Formula  Space group  Case  observed  Functional  Elastic Debye temperature θD [K]
ordered Ti₀.₅Zr₀.₅C  P4/mmm  -  -  rev-vdW-DF2  783.3
WZ InP  -  -  InP (F-43m): Debye temperature 422 K (300 K, calorimetric)  vdW-DF-C09  283.0
SbNiS3  C2/m  -  -  rVV10  212.9
ordered Ga₀.₇₅Al₀.₂₅As₀.₅Sb₀.₅  Cm  -  -  SevenNet-0 (machine-learned potential)  224.3
In₂AlSb₃ (indium aluminum antimonide)  P3m1  -  -  revPBE+D3(BJ)  216.2
SrPbTi2O6  Pmm2  -  -  GGA-PBEsol  472.2
Li2TaSbO6  R-3  -  -  GGA-PBEsol  602.8
Ga5P2As2Sb  Imm2  -  -  GFN1-xTB (tight binding)  289.3
AgSbS₂  R3m  -  -  GGA-PBE  202.8
BaInO₂I  Cmcm  -  -  GGA-PBEsol  199.0
dhcp Pd  P6₃/mmc  -  Pd (Fm-3m): Debye temperature 275 K (from elastic constants, elastic constants extrapolated to 0 K)  WC  262.9
ordered InP₀.₃₇₅As₀.₆₂₅  Pm  -  -  PET-OMat-S+D3(BJ) (machine-learned potential)  249.4
Zr3Hf3N8  Imm2  -  -  GGA-PBE  466.4
ZnGeCl₆  R3̄  -  -  GGA-PBE  245.6
CuO (copper oxide)  Fm3̄m  -  CuO (C2/c): Debye temperature 390 K (calorimetric, low-temperature heat capacity)  GGA-PBEsol  387.1
SnWO₅ (tin tungsten oxide)  Cc  -  -  GGA-PBEsol  387.3
ordered InP₀.₄As₀.₆  Imm2  -  -  GFN1-xTB (tight binding)  208.7
ZnSiN₂  P3m1  -  -  GGA-PBE  664.1
TiTaC₂ (titanium tantalum carbide)  P4/mmm  -  -  GGA-PBEsol  720.4
ordered Si₀.₅Ge₀.₅  P2₁  -  -  GFN1-xTB (tight binding)  372.1
In₂F (indium fluoride)  P3̄m1  -  -  GGA-PBEsol  140.1
zuktamrurite (FeP₂)  -  -  -  GGA-PBEsol  796.7
ordered In₀.₇₅Ga₀.₂₅As₀.₇₅Sb₀.₂₅  Amm2  -  -  GGA-PBEsol  233.7
BaSi₂ (barium silicide)  P6/mmm  -  BaSi2 (Pnma): Debye temperature 260 K  GGA-PBEsol  294.6
orthorhombic FeSe₂  -  -  Debye temperature 366 K (calorimetric, near 0 K, from T^3 law)  r2SCAN meta-GGA  485.4
hexagonal close-packed Al  -  -  Al (phase not stated): Debye temperature 398 K (19 to 773 K, calorimetric, fit over the temperature range)  GGA-PBE  362.6
TiGeO₄  Cmmm  with the lattice vectors of SnGeO₄  -  GGA-PBEsol  708.2
ordered In₀.₂₅Ga₀.₇₅As₀.₇₅Sb₀.₂₅  Amm2  -  -  SevenNet-0 (machine-learned potential)  218.8
Ge9Si5  R3m  -  -  GFN1-xTB (tight binding)  355.2
fcc Co  -  -  Debye temperature 410 K (cubic)  PET-OMat-S (machine-learned potential)  491.0
ordered Sc₀.₅Ga₀.₅N  P3m1  under 5 GPa  -  GGA-PBEsol  495.1
ordered Ga₀.₈Al₀.₂As  I4̄  -  -  PET-MAD-S 1.6+D3(BJ) (machine-learned potential)  334.1